DFT results

When BaSm₂ZnO₅ (Pnma, No. 62) is calculated with BLYP, the unit-cell parameter a is 12.808 Å, the unit cell dimension b is 5.916 Å and the c-axis length is 7.382 Å. As measured, it has a = 7.204, b = 12.588, c = 5.812 Å (orthorhombic green phase (BaY2CuO5 type), (Pbnm setting, x-ray powder Rietveld refinement, on the paper's own axes).
We ran r2SCAN+D4 on β-RuP4 (P-1) and found that its formation enthalpy is -0.6 eV atom⁻¹.
When rock salt YbP is calculated with SCAN, the unit-cell parameter a is 5.578 Å. Measurements on it find a = 5.542 Å (rock salt (NaCl type), single crystal, 300 K, X-ray diffraction).
We ran AM05 on Lu₅Si₃ (P6₃/mcm, No. 193) and found that its unit-cell parameter a is 8.139 Å and its c-axis length is 6.053 Å. In experiments on it, a = 8.21, c = 6.14 Å (Mn5Si3 type).
When zinc blende AlAs is calculated with vdW-DF-cx, the rigidity modulus μ of the isotropic aggregate is 40.1 GPa, the polycrystalline elastic modulus E is 101 GPa, the isotropic Poisson's ratio is 0.262, the elastic stiffness coefficient c11 is 107 GPa, the elastic stiffness coefficient c12 is 53.1 GPa and the elastic stiffness coefficient c13 is 53.1 GPa. Measurements on it find a shear modulus of 44 GPa, a Young's modulus of 116 GPa, a Poisson's ratio of 0.27, a C11 of 120.5 GPa (cubic, 298 K) and a C12 of 57.2 GPa (zinc blende, 300 K).
We ran DFT (r2SCAN) on C15 LaRu₂ and found that its magnetic moment is 0.1 μB/atom.
When h-TbInO₃ is calculated with BEEF-vdW, the formation enthalpy is -2.6 eV atom⁻¹.
When zinc blende AlP is calculated with DFT-PBE, the elastic stiffness coefficient c33 is 125 GPa, the elastic stiffness coefficient c44 is 60.5 GPa and the elastic stiffness coefficient c66 is 60.5 GPa.